Simulation summary

| compound | space group | case | method | theoretical electronic band gap [eV] | measured |
|---|---|---|---|---|---|
| body-centered cubic elemental potassium | - | biaxial ε∥ = -1%, (001) plane | DFT-HSE06 | 0.00 | unstrained K (Im-3m): band gap 0 eV (a metal, no gap) |
| orthorhombic Zn5Hg2S6Se | #44 | - | DFT-HSE06 | 1.42 | - |